Calculated properties

According to revPBE+D3, the (11-20) surface of Ga2InAsSb2 (P3m1) (6.5 Å film) has an ionisation energy of 4.51 eV. According to LDA, a two-dimensional structure of Sn2BiNbO6 (R3) (number of layers: 2) (remark: doubtful) has an ionisation energy of 5.13 eV. At the HSEsol level, a V_Ge× center (site 1 of 2) in a sheet of GeAsSe (periodic cell with 24 atoms) shows an ionisation energy of 5.52 eV. According to PBE0@PBE, a two-dimensional structure of InGa5Se6 (remark: doubtful) has an ionisation energy of 6.65 eV. According to LDA, a two-dimensional structure of CdI2-type tin(IV) selenide (1L nanosheet) has an ionisation energy of 6.18 eV. According to HSE06, a (001)-oriented surface of germanium (Ge) (14.4-Å-thick slab passivated with hydrogen) has an ionisation energy of 4.92 eV. According to PBE, a Rb2KScH6(110) slab (Fm-3m) (6.5 Å thick film) has an ionisation energy of 4.41 eV. At the PBE level, the (0001) surface of α-quartz GeO2 (P3221) (5.6 Å film) shows an ionisation energy of 7.94 eV. At the PBEsol level, a sheet of H4MgMnO4 (remark: not the ground state) shows an ionisation energy of 1.57 eV. According to HSE06@PBE, a two-dimensional structure of rhombohedral molybdenum disulphide (number of layers: 3) (remark: doubtful) has an ionisation energy of 5.49 eV. Measurements on MoS2 (2H monolayer, P63/mmc) find an ionisation energy of 6.02 eV (monolayer, UPS). At the HSE06@PBE level, a thin film exposing the (100) face of ordered GaP0.5As0.5 (~8 Å thick ({11-20} of the parent hexagonal lattice), outermost As replaced by Sb) shows an ionisation energy of 5.52 eV. According to LDA, a two-dimensional structure of α-tin monoselenide (number of layers: 3) has an ionisation energy of 4.69 eV. Measurements on SnSe (orthorhombic (GeS-type, Pnma)) find an ionisation energy of 4.92 eV ((100) face, XPS secondary cut-off). According to MS2, a Ga3AlP2As2(010) slab (Cm) (9.9 Å thick film) has an ionisation energy of 5.44 eV. According to PBEsol, a two-dimensional structure of chromium(III) bromide (CrBr3) has an ionisation energy of 6.10 eV. According to PBE+D3(BJ), a sheet of InGaSSe (R3m) (2 layers) (remark: doubtful) has an ionisation energy of 5.82 eV. At the LAK level, a Mg5ZnO6(010) slab (Cmmm) (6.3 Å thick film) shows an ionisation energy of 4.64 eV. At the rev-vdW-DF2 level, a two-dimensional structure of lead(II) selenide (PbSe) (Cmcm) (number of layers: 2) shows an ionisation energy of 4.63 eV. At the revPBE level, a TaVO5(100) slab (Pmn21) (3.8 Å thick film) shows an ionisation energy of 6.56 eV. At the PBE level, a monoclinic hafnia(010) slab (7.8 Å thick film) shows an ionisation energy of 3.72 eV. According to r2SCAN, a (10-11)-oriented surface of carbon (C) (R-3) (13.4-Å-thick slab passivated with hydrogen) has an ionisation energy of 4.01 eV. According to HSEsol, a (111)-oriented surface of cuprite (copper(I) oxide) (9.8 Å thick film) has an ionisation energy of 5.80 eV. When it is measured, the ionisation energy is 5.54 eV (cuprite, simple cubic, (111) face, 300 K, photoemission with 6 eV laser light). At the r2SCAN level, an ordered CaSn0.5Ge0.5(010) slab (Amm2) (4.6 Å thick film) shows an ionisation energy of 2.87 eV. At the PBEsol level, the (11-20) surface of MgZnO2 (P3m1) (8.2 Å film) shows an ionisation energy of 5.63 eV. At the PBE+rVV10L level, a sheet of In2PBr (Pmn21) (2 layers) (remark: doubtful: the k-points may have missed a band edge, or a crossing of bands) shows an ionisation energy of 5.66 eV.